Simulation summary

According to PBE, D0a MoNi₃ (in the unit cell of TaNi₃) has a theoretical energy gap of 0.00 eV. According to PBEsol+D3(BJ), ordered Mg₀.₅Zn₀.₅O (C2/m, No. 12) (+1% [010] uniaxial strain) has a theoretical energy gap of 1.91 eV. When Mg0.5Zn0.5O (alloy) is measured, the band gap is 4.5 eV (film). According to PBE0, GeTiO₄ (Cmmm, No. 65) has a theoretical energy gap of 3.39 eV. According to HSE06@PBE, ordered WS₁.₂₅Se₀.₇₅ (Pm, No. 6) (+3% isotropic strain within the (001) plane) has a theoretical energy gap of 0.93 eV. According to r2SCAN+rVV10, S (P3₁21, No. 152) has a theoretical energy gap of 2.18 eV. Experimentally, S (native sulfur, Fddd) has a band gap of 2.6 eV (approximate). According to PBE0, zincblende Si₀.₅Ge₀.₅ has a theoretical energy gap of 1.81 eV. Experimentally, Si0.5Ge0.5 (alloy, amorphous) has an optical gap of 1.45 eV (film, hydrogenated a-Si,Ge:H, about 50 at.% Ge, glow discharge, Tauc plot). According to PBE+D3(BJ), ordered Sn₁.₅Si₁.₅P₄ (P6̄, No. 174) (pressure: 2 GPa) has a theoretical energy gap of 0.00 eV. According to HSE06@PBE, a sheet of Bi3SbTe6 (+2.4% uniaxial strain along a shortest lattice vector) has a theoretical energy gap of 1.14 eV. At the PBEsol level, ordered Ga₀.₅In₁.₅O₃ (Pm, No. 6) shows a theoretical energy gap of 0.85 eV. According to rVV10, CrNbS₄ (P6̄m2, No. 187) (remark: doubtful) has a theoretical energy gap of 0.00 eV. According to LAK, Hf₄ZrC₄P (R3m, No. 160) has a theoretical energy gap of 0.00 eV. At the revPBE+D3 level, beta-Ag2Te (P21/c) shows a theoretical energy gap of 0.00 eV. As measured, it has a band gap of 0.01 eV. According to PBE0, Al4P2BiSb (Pmm2) (+2.4% uniaxial strain along [010], other dimensions held) has a theoretical energy gap of 1.43 eV. According to HSE06@PBE, ordered Sb₂Se₁.₅Te₁.₅ (Pmn2₁, No. 31) (remark: doubtful: the k-points may have missed a band edge, or a crossing of bands) has a theoretical energy gap of 0.63 eV. Experimentally, Sb2Se1.5Te1.5 (alloy) has an optical gap of 0.09 eV (optical properties). At the HSE06 level, Sr2BiNbO6 (Pmm2) shows a theoretical energy gap of 2.27 eV. According to r2SCAN, Au₂CuSn₃ (Cm, No. 8) (-3% equibiaxial strain in (010), other strain components zero) has a theoretical energy gap of 0.00 eV. According to r2SCAN, ScNbO₄ (Cmmm, No. 65) has a theoretical energy gap of 2.53 eV. As measured, ScNbO4 (monoclinic wolframite-type, P2/c) has a band gap of 4.8 eV (powder, UV-vis diffuse reflectance). According to optB88-vdW, ordered W₀.₅Mo₀.₅Se₂ (Pm, No. 6) has a theoretical energy gap of 0.00 eV. In experiments on W0.5Mo0.5Se2 (monolayer, P63/mmc), the optical gap is 1.65 eV (monolayer, 12 K, photoluminescence). At the HSE06@PBE level, Ga2AlAs3 (Imm2) (+1.6% biaxial strain in the (001) plane, other dimensions held) shows a theoretical energy gap of 1.29 eV. According to PW91, TiVO₄ (Pc, No. 7) (+3% isotropic strain within the (010) plane) has a theoretical energy gap of 0.00 eV. At the PBE+D3 level, wurtzite GaN (P6₃mc, No. 186) shows a theoretical energy gap of 1.83 eV. In experiments on it, the band gap is 3.4 eV (bulk). According to HSE06@PBE, ordered Mg₀.₅Cd₀.₂₅Zn₀.₂₅O (P4/mmm, No. 123) (-2% isotropic strain within the (110) plane) has a theoretical energy gap of 1.69 eV. At the rev-vdW-DF2 level, NbW₂MoSe₈ (Pmm2, No. 25) (-2.4% [001] uniaxial strain) shows a theoretical energy gap of 0.00 eV. According to PBE, Ba₃AlAs₃ (Cmce, No. 64) ([010]–[001] shear strain: +2.25%) has a theoretical energy gap of 0.67 eV.